Computed values

compound & symmetry & case & functional & remark & result & expt. \\
\hline
rock-salt zirconium nitride & - & - & WC & - & density of states within about 0.2 eV of the Fermi level 0.329 states/eV per atom; mean Fermi velocity 10.29 10⁵ m/s; shear modulus (Hill average) 156.3 GPa; Young's modulus (Hill average) 391.4 GPa; elastic constant C11 576.1 GPa; elastic constant C12 106.5 GPa & shear modulus = 153 GPa (rock salt, average shear modulus), Young's modulus = 340 GPa (sound velocity), C11 = 471 GPa (rock salt), C12 = 88 GPa (rock salt) \\
VWO5 & I4mm & at 20 GPa & r2SCAN+rVV10 & - & density of states within about 0.2 eV of the Fermi level 0.275 states/eV per atom & - \\
NiCoGeSi & No. 6 & -2.4% uniaxial strain along [100], other dimensions held & GGA-PBEsol & - & density of states within about 0.2 eV of the Fermi level 0.325 states/eV per atom; energy relative to the unstrained cell 6.959 meV/atom; uniaxial stress, positive in tension -7.520 GPa & - \\
AlGaNAs & No. 156 & - & GGA-PBEsol & - & density of states within about 0.2 eV of the Fermi level 0.104 states/eV per atom & - \\
CoPd & P3m1 & -1.2% uniaxial strain along [0001] & GGA-PBE & - & density of states within about 0.2 eV of the Fermi level 1.022 states/eV per atom; spin polarisation near the Fermi level -70.58 %; largest spin moment on one atom 2.042 μB; energy relative to the unstrained cell 1.421 meV/atom; uniaxial stress, positive in tension -3.007 GPa & unstrained CoPd (phase not stated): ordered moment = 2 μB (for Co, neutron diffraction) \\
Al$_{2}$Pt$_{2}$Co & No. 44 & - & GGA-PBE & - & density of states within about 0.2 eV of the Fermi level 0.650 states/eV per atom & - \\
Ru$_{3}$Mo$_{2}$ & No. 164 & - & r²SCAN & - & density of states within about 0.2 eV of the Fermi level 0.944 states/eV per atom & - \\
GeSi$_{7}$ & No. 146 & -1.5% biaxial strain in the (0001) plane & GGA-PBEsol & doubtful & density of states within about 0.2 eV of the Fermi level 0.128 states/eV per atom & - \\
NbTa$_{2}$VC$_{4}$ & No. 25 & -2.25% uniaxial strain along [100], other dimensions held & r2SCAN+rVV10 & doubtful: the average over energy may be far from the value at the Fermi level itself, and can even change the other way & density of states within about 0.2 eV of the Fermi level 0.384 states/eV per atom & - \\
nickel disilicide & No. 225 & - & GGA-PBE & - & density of states within about 0.2 eV of the Fermi level 0.304 states/eV per atom; mean Fermi velocity 6.916 10⁵ m/s & - \\
Zn$_{3}$SnTe$_{4}$ & No. 123 & at 4 GPa & GGA-PBE & - & density of states within about 0.2 eV of the Fermi level 0.298 states/eV per atom & - \\
niobium ditelluride & - & 2D slab & GGA-PBE & - & density of states within about 0.2 eV of the Fermi level 0.755 states/eV per atom; mean in-plane Young's modulus of the sheet 54.60 N/m & - \\
Al$_{5}$Ni$_{3}$ & No. 123 & -2% biaxial strain in the (001) plane & GGA-PBEsol & doubtful: the k-mesh, or the interpolation on it, may be too coarse & density of states within about 0.2 eV of the Fermi level 0.265 states/eV per atom & - \\
rock-salt indium arsenide & - & - & DFT-LDA & - & density of states within about 0.2 eV of the Fermi level 0.562 states/eV per atom; mean Fermi velocity 8.563 10⁵ m/s & - \\
Ge$_{2}$SiC & No. 115 & +2% biaxial strain in the (100) plane & LAK & - & density of states within about 0.2 eV of the Fermi level 0.027 states/eV per atom; energy relative to the unstrained cell 10.67 meV/atom; mean in-plane stress, positive in tension 4.711 GPa & - \\
HfCrCN & No. 123 & - & LAK & - & density of states within about 0.2 eV of the Fermi level 0.207 states/eV per atom; mean Fermi velocity 6.609 10⁵ m/s; spin polarisation near the Fermi level 37.42 %; largest spin moment on one atom 2.600 μB & - \\
La2MnScO6 & P4/mmm & at 3 GPa & GGA-PBEsol & - & density of states within about 0.2 eV of the Fermi level 0.190 states/eV per atom; spin polarisation near the Fermi level -51.34 % & - \\
VSi$_{3}$ & No. 223 & - & r²SCAN & - & density of states within about 0.2 eV of the Fermi level 0.441 states/eV per atom; largest spin moment on one atom 1.298 μB & - \\
NiPdCoMn & No. 25 & - & WC & - & density of states within about 0.2 eV of the Fermi level 0.863 states/eV per atom; mean Fermi velocity 2.627 10⁵ m/s; spin polarisation near the Fermi level -35.27 %; largest spin moment on one atom 3.239 μB & - \\
PtHfTe$_{4}$ & No. 10 & - & r2SCAN+rVV10 & - & density of states within about 0.2 eV of the Fermi level 0.291 states/eV per atom & - \\
B2 TiRu & Pm-3m & - & r²SCAN & - & density of states within about 0.2 eV of the Fermi level 0.238 states/eV per atom; mean Fermi velocity 6.662 10⁵ m/s & - \\
Cr3GaB4 & Pmmm & - & GGA-PBEsol & - & density of states within about 0.2 eV of the Fermi level 0.561 states/eV per atom & - \\
SnCu$_{2}$Ag & No. 187 & +1.6% biaxial strain in the (0001) plane, other dimensions held & r²SCAN & - & density of states within about 0.2 eV of the Fermi level 0.404 states/eV per atom; mean Fermi velocity 9.588 10⁵ m/s; energy relative to the unstrained cell 4.951 meV/atom; mean in-plane stress, positive in tension 2.963 GPa & - \\
TiPtSTe3 & - & sheet, -0.75% biaxial strain in its plane & GGA-PBEsol & - & density of states within about 0.2 eV of the Fermi level 0.277 states/eV per atom; energy relative to the unstrained cell 1.114 meV/atom; mean in-plane stress, positive in tension -0.544 N/m & - \\
CoFeLi$_{2}$P$_{2}$ & No. 115 & -1% biaxial strain in the (001) plane & GGA-PBEsol & doubtful: the average over energy may be far from the value at the Fermi level itself, and can even change the other way & density of states within about 0.2 eV of the Fermi level 0.236 states/eV per atom & - \\
Al$_{3}$NiRu & No. 107 & - & GGA-PBEsol & - & density of states within about 0.2 eV of the Fermi level 0.322 states/eV per atom & - \\
Cu3Au-type Ir$_{3}$Nb & - & - & DFT-LDA & - & density of states within about 0.2 eV of the Fermi level 0.394 states/eV per atom; mean Fermi velocity 6.150 10⁵ m/s & - \\
CdAgMg$_{2}$ & No. 225 & +1% uniaxial strain along [111] & DFT-LDA & - & density of states within about 0.2 eV of the Fermi level 0.262 states/eV per atom; mean Fermi velocity 12.99 10⁵ m/s; energy relative to the unstrained cell 0.769 meV/atom; uniaxial stress, positive in tension 1.283 GPa & - \\
WNb$_{4}$C$_{5}$ & No. 166 & on the lattice of Zr4WC5 & LAK & - & density of states within about 0.2 eV of the Fermi level 0.484 states/eV per atom & - \\
TiHf$_{2}$Se$_{6}$ & No. 148 & +1.2% uniaxial strain along [11-20] & vdW-DF & doubtful & density of states within about 0.2 eV of the Fermi level 0.090 states/eV per atom & - \\
PbZnPdRu & No. 99 & +1.6% biaxial strain in the (001) plane & GGA-PBEsol & - & density of states within about 0.2 eV of the Fermi level 0.448 states/eV per atom; mean Fermi velocity 4.644 10⁵ m/s; energy relative to the unstrained cell 5.459 meV/atom; mean in-plane stress, positive in tension 3.322 GPa & - \\
cubic MoPbO$_{3}$ & - & at 2 GPa & GGA-PBEsol & - & density of states within about 0.2 eV of the Fermi level 0.397 states/eV per atom & - \\